Simulation summary

fluorite-type CoSi2 [Fm-3m]
functional: PBEsol+SOC
calculated bandgap: 0.0 eV

Ti$_2$Nb$_2$Si$_3$Ge [Pmm2, #25]
functional: optB88-vdW
calculated bandgap: 0.0 eV

Sr$_2$LaNbO$_6$ [Pmm2, #25], -1.5% isotropic strain within the (001) plane
functional: PBE
calculated bandgap: 2.6 eV

RuNbO$_4$ [Cmmm, #65], -1% isotropic strain within the (001) plane
functional: PBEsol
calculated bandgap: 0.0 eV

Pb$_3$HfZr$_2$O$_9$ [P4/mmm, #123], constrained to the Ba$_3$HfZr$_2$O$_9$ lattice
functional: HSE06@PBE
calculated bandgap: 3.3 eV

wurtzite SiGe, under uniaxial strain of +2.4% in the [11-20] direction
functional: LDA
remark: doubtful: so small a gap may close between the k-points
calculated bandgap: 0.0 eV
experiment: Si0.5Ge0.5 (alloy, amorphous): optical gap 1.43 eV (film, hydrogenated a-Si,Ge:H, about 50 at.% Ge, magnetron sputtered, Tauc plot)

Ca$_2$WMoO$_8$ [C2, #5], under uniaxial strain of -3.6% in the [010] direction
functional: optB88-vdW
calculated bandgap: 3.1 eV

Ge2SiN4 [P21/m]
functional: HSE06@PBE
calculated bandgap: 4.4 eV

zinc silicon nitride [R3m, #160], pressure: 15 GPa
functional: HSE06
calculated bandgap: 2.1 eV

PdPb$_2$ [I4/mcm, #140], [001] axis strained by +3%, remaining dimensions unchanged
functional: PBEsol
calculated bandgap: 0.0 eV
experiment: unstrained PdPb2 (I4/mcm): band gap 0 eV (a metal, no gap)

HfZrGe$_2$O$_8$ [Pmm2, #25], pressure: 8 GPa
functional: HSE06@PBE
calculated bandgap: 2.7 eV

rutile magnesium fluoride, under uniaxial strain of -3% in the [100] direction
functional: GW (G₀W₀@PBE)
calculated bandgap: 11.4 eV
experiment: unstrained MgF2 (P42/mnm): band gap 12.4 eV (reflectance)

rock-salt tantalum monocarbide, under uniaxial strain of -3% in the [111] direction
functional: PBEsol
calculated bandgap: 0.0 eV

CaPb$_2$Bi$_2$ [P-3m1, #164]
functional: HSE06
calculated bandgap: 0.0 eV

LiTl [Fd-3m, #227], constrained to the LiCd lattice
functional: AM05
calculated bandgap: 0.0 eV

MoSeTe [R3m, #160], (0001) in-plane biaxial strain of +2.4%, no out-of-plane cell relaxation
functional: PBE+D3(BJ)
calculated bandgap: 0.6 eV

antimony(III) telluride, 2D sheet, uniaxially strained by +1.6% along a shortest lattice vector
functional: WC
calculated bandgap: 0.5 eV

GeTi3O8 [P2/m]
functional: HSE06
calculated bandgap: 3.2 eV

Ga$_3$Al [I4/mmm, #139]
functional: AM05
calculated bandgap: 0.0 eV

ZrTaNb$_2$N$_4$ [Pmm2, #25], -1.2% isotropic strain within the (001) plane
functional: PBE
calculated bandgap: 0.0 eV

Mn2NiPd [P4/mmm]
functional: PBE
calculated bandgap: 0.0 eV

MnFeGe4 [I422]
functional: r2SCAN
calculated bandgap: 0.0 eV

Ag$_8$SeS$_3$ [Pm-3m, #221]
functional: LDA
calculated bandgap: 0.0 eV

C [Fd-3m]
functional: GW (G₀W₀@PBE)
calculated bandgap: 5.5 eV
experiment: band gap 5.45 eV (diamond)

In$_3$GaAsSb$_3$ [Pmm2, #25], under +5.4% shear between [100] and [010]
functional: PBE
calculated bandgap: 0.0 eV

W$_7$Nb [P-4m2, #115], under uniaxial strain of +1.6% in the [100] direction
functional: LAK
calculated bandgap: 0.0 eV

PbGeCTe, 2D sheet
functional: PBEsol
calculated bandgap: 0.0 eV

Sr$_2$TiSnO$_6$ [Fm-3m, #225]
functional: r2SCAN
calculated bandgap: 3.6 eV

boron nitride [Fmm2, #42], (010) in-plane biaxial strain of -3.6%, no out-of-plane cell relaxation
functional: GLLB-SC
calculated bandgap: 6.3 eV
experiment: unstrained BN (h-BN, P63/mmc): band gap 5.9 eV (approximate)

K4ZnP2 [R-3m], +1% biaxial strain in the (0001) plane
functional: HSE06@PBE
calculated bandgap: 1.5 eV

Si2GeSn [P-4m2], +1.6% uniaxial strain along [110], other dimensions held
functional: PBE
remark: doubtful: the gap is so narrow that the bands may be crossed or inverted
calculated bandgap: 0.0 eV

half-Heusler HfCoBi [F-43m]
functional: GW (G₀W₀@PBE)
remark: doubtful: the step to a band edge, which was taken from another method's bands, may not hold here
calculated bandgap: 0.9 eV